Computed values

According to DFT (PBEsol), hexagonal Mg1 Se2 Ti3 Zr3 (No. 189) (remark: without LO-TO splitting) has an ω_max(Γ) of 423 1/cm.
At the DFT (r2SCAN) level, Mn2FeNi (Pmm2) (remark: doubtful: a missing or small moment may come from starting with too little spin, or none) shows a formation energy per atom of 0.4 eV/atom.
At the DFT (LDA) level, monoclinic Au1 V1 (No. 10) shows a calculated bandgap of 0.0 eV.
According to DFT (PBEsol), wurtzite CdO (uniaxial strain ε = +2% along [1-100]) has a ΔE vs. the undeformed cell of 0.924 meV atom⁻¹ and a σ_uniaxial (tensile > 0) of 0.954 GPa.
At the hybrid DFT (HSE06) level, trigonal C2 Mo1 Si2 Ta3 (No. 156) (at the lattice parameters of Ta₃MoGa₂C₂) shows a calculated bandgap of 0.0 eV.
At the vdW-DF3-opt2 level, monoclinic Au1 Cl2 Cu1 S4 (No. 5) shows a calculated bandgap of 0.8 eV.
At the DFT (PBEsol) level, orthorhombic O3 Si1 Zn1 (No. 38) shows an average volume per atom of 13 Å³/atom. Experiment gives O3 Si1 Zn1 (C2/c) a volume of 11.05 Å³/atom (diffraction).
According to hybrid DFT (HSE06), InGa3AlN5 (R3m) (+0.8% biaxial strain in the (0001) plane) has an average volume per atom of 12 Å³/atom.
According to DFT (PBEsol), monoclinic Ac1 Cs2 La1 S4 (No. 10) has a formation energy per atom of -1.9 eV/atom.
According to DFT (PBEsol), orthorhombic Ge1 Hf1 O8 Sn2 (No. 44) has an effective mass of electrons of 0.26 m₀.
At the MGGAC level, KAg2InCl6 (R-3) (remark: doubtful) shows a directional harmonic mean hole mass ⟨1/mh*⟩⁻¹ of 5.141 m₀.
According to SCAN, beta-MgAgSb (biaxially strained by +1.5% in the (100) plane) has an average volume per atom of 22 Å³/atom. Experimentally, unstrained MgAgSb (I-4c2) has a volume of 22.27 Å³/atom (diffraction).